Crystal & Symmetry & System & expt. & Theory & Remark & Result \\
\hline
InTe (indium monotelluride) & No. 194 & 2D sheet, 1 ML & - & PBE+D3(BJ) & - & mean distance to the nearest neighbour 2.824 Å; height between the outermost atoms 5.600 Å; lattice constant a 4.313 Å \\
HfNbCN & No. 187 & $\mathrm{Vac_{Hf}}^{0}$ defect, relative to the pure elements, supercell of 32 atoms & - & r2SCAN & doubtful: it includes the strain energy of another functional's geometry & formation energy 4.94 eV \\
SiGe & P-3m1 & neutral Cu interstitial, 36-atom cell & - & PBE & - & largest shift of a host atom 0.073 Å \\
ordered Ga$_{0.5}$Al$_{0.5}$B$_2$N$_3$ & No. 156 & $\mathrm{Ge_{Al}}$ defect, substitution level 1/4 & - & LDA & - & net spin moment of the cell 1 μB; largest spin moment on one atom 0.351 μB \\
WSTe & No. 160 & - & - & PBE+D3(BJ) & - & lattice constant a 3.320 Å; lattice constant c 19.10 Å; density 9.389 g/cm³; mean distance to the nearest neighbour 2.520 Å; mean spacing of the layers 6.365 Å \\
InSb (indium antimonide) & No. 59 & (010) slab, slab thickness = 15.0 Å & - & PBE & - & surface energy 0.29 J/m² \\
Cs2Au2Br3Cl3(1 1 0) & Fmm2 & 16.1 Å film & - & PBE & doubtful: the k-mesh, or the interpolation on it, may be too coarse & mean distance to the nearest neighbour 2.667 Å; shortest distance between two atoms 2.329 Å \\
A15 Ti3Ir & Pm-3n & neutral Ti vacancy, 32-atom cell, Ti-rich & - & r2SCAN & - & formation energy 2.37 eV \\
2H-AuAlO$_2$ & - & (11$\bar{2}$0) slab, slab thickness = 7.3 Å & - & HSE06@PBE & - & ionization potential 5.27 eV \\
YScFe$_4$ & No. 216 & $\mathrm{Vac_{Sc}}^{0}$ defect, relative to the pure elements, supercell of 24 atoms & - & LDA & doubtful: it includes the strain energy of another functional's geometry & formation energy 3.23 eV \\
TiS2 & P-3m1 & sheet, 1 layer & - & LDA & - & cleavage energy 0.37 J/m² \\
VCo$_2$Al & No. 225 & - & ordered moment = 0.92 μB (for Co) & PBEsol & - & density of states within about 0.4 eV of the Fermi level 0.715 states/eV per atom; largest spin moment on one atom 0.893 μB \\
ordered MnP$_{0.5}$As$_{0.5}$ & No. 26 & - & - & PBEsol & - & density of states within about 0.2 eV of the Fermi level 0.518 states/eV per atom; spin polarisation near the Fermi level -53.12 %; largest spin moment on one atom 1.538 μB \\
2H ε-gallium selenide & - & 2D sheet, 4-layer-thick film & GaSe (P-6m2): ionisation energy = 5.4 eV (ultraviolet photoemission in ultrahigh vacuum) & PBE+D3(BJ) & - & ionization potential 5.17 eV \\
wurtzite zinc sulfide & - & (11$\bar{2}$0) slab, slab thickness = 5.8 Å & ZnS (zincblende, F-43m): electron affinity = 3.9 eV & vdW-DF2 & - & electron affinity 4.08 eV \\
6H-cadmium iodide & No. 156 & - & CdI2 (R-3m): volume = 35.47 Å³/atom (diffraction) & PET-OMAD-S+D3(BJ) (machine-learned potential) & - & volume 32.3 Å³ per atom \\
hcp Ru & P63/mmc & - & a = 2.704, c = 4.282 Å (hcp, 298 K), density = 12.2 g/cm³ (hexagonal close packed) & PBEsol & - & lattice constant a 2.691 Å; lattice constant c 4.241 Å; density 12.62 g/cm³; mean distance to the nearest neighbour 2.629 Å; shortest distance between two atoms 2.629 Å \\
ordered ZnIn$_{0.5}$Ga$_{0.5}$AlO$_4$ & No. 12 & - & - & PBEsol & - & mean distance from In to its 6 nearest neighbours 2.129 Å; mean distance from Ga to its 6 nearest neighbours 2.003 Å \\
NiH & Fm-3m & (001) surface, 5.5 Å film & - & PBEsol & - & surface energy 1.57 J/m² \\
ordered SrHf$_{0.5}$Ti$_{0.5}$O$_3$ & No. 87 & $\mathrm{In_{Ti}}$ defect, substitution level 1/4 & - & WC & doubtful: the moment doesn't fit the electron count, so bands are partly filled on this k-mesh & net spin moment of the cell 0.726 μB; largest spin moment on one atom 0.073 μB \\
MoSeTe & No. 164 & 2D sheet, 3-layer-thick film & - & LDA & - & computed band gap 0.52 eV \\
FePtNi$_6$ & No. 225 & $\mathrm{Ni_{Pt}}^{0}$ defect, 32 atoms per supercell & - & r2SCAN & - & mean outward shift of the defect site's first shell of neighbours -0.041 Å; largest shift of a host atom 0.041 Å \\
Ti$_3$CN$_2$ & No. 71 & $\mathrm{Vac_{C}}^{0}$ defect, 30 atoms per supercell & - & PBEsol & - & density of states within about 0.4 eV of the Fermi level 0.351 states/eV per atom \\
epsilon-molybdenum trioxide & - & - & MoO3 (orthorhombic layered, Pnma): band gap = 3.0 eV & HSE06@PBE & - & computed band gap 3.35 eV \\